formula  symmetry  case  theory  V/N [Å^3/atom]  measured
Se$_4$V$_3$  #2  +1.5% uniaxial deformation along [001]  PET-OMat-S (machine-learned potential)  18  unstrained Se4V3 (C2/m): volume 18.24 Å³/atom (diffraction)